Computed values

Task: estimate the r²SCAN with spin–orbit coupling result for monoclinic Ga2PtCl8 [C2/m].
Answer: r2SCAN gap with SOC 2.27 eV

Task: estimate the r²SCAN with spin–orbit coupling result for orthorhombic ordered K0.5Na0.5YF4 [Pmmm].
Answer: r2SCAN gap with SOC 7.52 eV

Task: estimate the r²SCAN with spin–orbit coupling result for monoclinic YSiS3 [P21/c].
Answer: r2SCAN gap with SOC 2.44 eV

Q: What does r²SCAN with spin–orbit coupling give for 1:2 ordered perovskite barium magnesium tantalate?
A: The r2SCAN gap with SOC is 3.80 eV.

Task: estimate the r²SCAN with spin–orbit coupling result for monoclinic Tl2Te3 (dithallium tritelluride) [C2/c].
Answer: r2SCAN gap with SOC 0.52 eV
In experiments on it, the band gap is 0.7 eV (single crystal, conductivity and Hall effect).

Task: estimate the r²SCAN with spin–orbit coupling result for monoclinic AuCuSe2S2 [P21/m].
Answer: r2SCAN gap with SOC 0.23 eV

Task: estimate the r²SCAN with spin–orbit coupling result for monoclinic BaSbO3 [C2/m].
Answer: r2SCAN gap with SOC 1.01 eV
In the lab, BaSbO3 (breathing-distorted cubic perovskite, Fm-3m) shows a smallest direct gap of 2.54 eV (powder, 300 K, diffuse reflectance spectroscopy).

Task: estimate the r²SCAN with spin–orbit coupling result for tetragonal Hg2TlCs2F7 [I4/mmm].
Answer: r2SCAN gap with SOC 2.22 eV

Task: estimate the r²SCAN with spin–orbit coupling result for cubic SnHfCaBaO6 [F-43m].
Answer: r2SCAN gap with SOC 4.69 eV

Task: estimate the r²SCAN with spin–orbit coupling result for monoclinic Ag2Ba3S4 [C2/m].
Answer: r2SCAN gap with SOC 2.13 eV

Task: estimate the r²SCAN with spin–orbit coupling result for hexagonal AlAuS2 [P63/mmc].
Answer: r2SCAN gap with SOC 1.89 eV

Q: What does r²SCAN with spin–orbit coupling give for triclinic Al2ZnTeSe3 [P1]?
A: The r2SCAN gap with SOC is 2.34 eV.

Q: What does r²SCAN with spin–orbit coupling give for monoclinic ZrKPS5 [C2/m]?
A: The r2SCAN gap with SOC is 2.08 eV.

Q: What does r²SCAN with spin–orbit coupling give for cubic MgLu2S4 [Fd-3m]?
A: The r2SCAN gap with SOC is 2.29 eV.

Task: estimate the r²SCAN with spin–orbit coupling result for Cd2(SeO3)F2 [Pnma].
Answer: r2SCAN gap with SOC 4.02 eV

Task: estimate the r²SCAN with spin–orbit coupling result for Rb2KLiTe2 [Ibam].
Answer: r2SCAN gap with SOC 2.42 eV